[r²SCAN] MoRu4Co (#187): density of states within about 0.2 eV of the Fermi energy = 0.884 states/eV per atom, spin polarisation near the Fermi level = -2.41 %, maximum atom-resolved spin moment = 1.811 μ_B
[GGA-PBEsol] CrMnRuAs (#216) (remark: doubtful: a reported test of magnetic order or of stability may not show what is said of it): net spin moment = 0.50 Bohr magnetons per atom
[PET-OMat-S (machine-learned potential)] Ru2IrRhCo (#15): G_VRH = 163.3 GPa, Hill-averaged Young's modulus = 405.5 GPa, ω_max(Γ) of the simulation cell = 229.6 1/cm, enthalpy of mixing ΔH_mix from the Immm end members Ru2Rh2Co and Ru2Ir2Co = -5.03 meV/atom, isotropic Poisson ratio (VRH) = 0.242, longitudinal wave speed cL in a polycrystal = 5.895 km/s
[vdW-DF-cx] ScSb3Se3Te3 (#8), Pb incorporated on the Sb sublattice (site 2 of 3), 1 in 9: theoretical largest gap near EF = 0.344 eV, theoretical electronic gap between occupied and empty levels = 0.000 eV
[HSE] CaPt3B (#162), neutral vacancy on the Ca sublattice (14-fold site), 30-atom cell, from the pure elements (remark: doubtful: it includes the strain energy of another functional's geometry): defect formation enthalpy ΔHf = 1.18 eV
[rigid-ion Morse (force field)] Ba3Si2GeO9 (#166): V/N = 12.5 Å³ per atom
[r²SCAN+SOC] Sr5Au2Sn5 (#12), neutral vacancy on the Sr sublattice (next to 1 Au, 8 Sn and 5 Sr), 36-atom cell: density of states within about 0.4 eV of the Fermi energy = 0.534 states/eV per atom
[HSE06+D3] AgInP2Se6 (#163): V/N = 25.0 Å³ per atom; vs measured: volume = 24.26 Å³/atom (diffraction)
[HSE] ordered Hf0.5Zr0.5O (#150): V/N = 12.6 Å³ per atom
[GGA-PBEsol] Sr2CuCrO3S (#129), (100) facet, 5.8 Å film: net spin moment = 0.38 Bohr magnetons per atom
[r²SCAN] TiCoNi6 (P4/mmm), Mn substituting for Ni (site 2 of 2), 1 in 24: substitutional energy = -0.20 eV
[PET-OMAD-S (machine-learned potential)] Al4NP2Sb (#25): V/N = 19.0 Å³ per atom
[MACE-MPA-0 (machine-learned potential)] Zr5C4N (#12), neutral vacancy on the Zr sublattice (site 3 of 3), 30-atom cell, from the pure elements: defect formation enthalpy ΔHf = 7.55 eV
[GGA-PBEsol] lutetium orthovanadate (#15), Y incorporated on the vanadium sublattice, 1 in 4 (remark: doubtful): theoretical largest gap near EF = 1.957 eV; vs measured: undoped LuVO4 (I41/amd): band gap = 3.76 eV (optical absorption)
[HSE] ScSH (#187): formation energy = -1.56 eV atom⁻¹
[r²SCAN] L21 TaCo2Al, Zn incorporated on the Co sublattice, 1 in 16 (remark: doubtful: the average over energy may be far from the value at the Fermi level itself, and can even change the other way): density of states within about 0.4 eV of the Fermi energy = 0.226 states/eV per atom, spin polarisation near the Fermi level = 60.69 %
[GGA-PBEsol] Si7C5 (#6), neutral vacancy on the C sublattice (site 5 of 5), 24-atom cell: density of states within about 0.4 eV of the Fermi energy = 0.201 states/eV per atom
[rVV10] UCuSb2 (#129), Pd incorporated on the Cu sublattice, 1 in 8: density of states within about 0.4 eV of the Fermi energy = 1.244 states/eV per atom, spin polarisation near the Fermi level = 74.61 %, total magnetization of the cell = 18.42 μ_B, maximum atom-resolved spin moment = 2.135 μ_B
[GAM] cesium hexabromouranate(IV) (#225), Ta incorporated on the U sublattice, 1 in 4: total magnetization of the cell = 7 μ_B, maximum atom-resolved spin moment = 2.327 μ_B
[DD-RSH-CAM] LaAl3O6 (#15), Hf incorporated on the La sublattice, 1 in 4: theoretical largest gap near EF = 4.962 eV, theoretical electronic gap between occupied and empty levels = 2.520 eV, total magnetization of the cell = 1 μ_B, maximum atom-resolved spin moment = 0.700 μ_B
[SevenNet-0 (machine-learned potential)] Li2TaO3 (#12): formation energy = -2.41 eV atom⁻¹
[HSE] RuPd3Ge4 (#6): density of states within about 0.4 eV of the Fermi energy = 0.227 states/eV per atom
[r²SCAN] BaMgCuAs2 (I-4m2), neutral Ba vacancy, 25-atom cell: density of states within about 0.4 eV of the Fermi energy = 0.546 states/eV per atom
[r²SCAN] CdHg4Se2Te3 (F222), Sb substituting for Te (next to 4 Hg), 1 in 9: cell parameter a = 6.397 Å, lattice parameter b = 6.403 Å, c lattice constant = 32.16 Å, average distance from the dopant site to its 4 nearest neighbors = 2.727 Å, relative change in mean atomic volume = -0.250 %